Simulation summary

DFT-HSE06 predicts that Mg3Zn3Se5Te [P3m1] has a cell volume per atom of 25.7 Å³/atom.
DFT-PBEsol gives Hf5CrMn6 [Immm] (remark: doubtful) a cell volume per atom of 14.6 Å³/atom.
MACE-MPA-0 (machine-learned potential) gives FeCo2Ni2 [R3m] ((0001) biaxial strain, ε = +0.75%) a cell volume per atom of 11.3 Å³/atom.
r²SCAN+D3(BJ)-ATM predicts that ZrSnSSe3 [Cm] (+0.8% biaxial strain in the (100) plane) has a cell volume per atom of 25.9 Å³/atom.
DFT-r2SCAN predicts that Ba3SrCu4O8 [Cm] ((010) biaxial strain, ε = +1%) has a cell volume per atom of 16.2 Å³/atom.
MS0 gives PtAl5 [P-3m1] a cell volume per atom of 15.8 Å³/atom.
When C7H7NO2S4 (P21/c) at ambient pressure is measured, the volume is 11.97 Å³/atom (100 K, diffraction). HSE06+D3 gives C7H7NO2S4 [P21/c] (at 3 GPa) a cell volume per atom of 10.6 Å³/atom.
DFT-HSE06 predicts that Ta5VRhNi [Pmm2] has a cell volume per atom of 16.0 Å³/atom.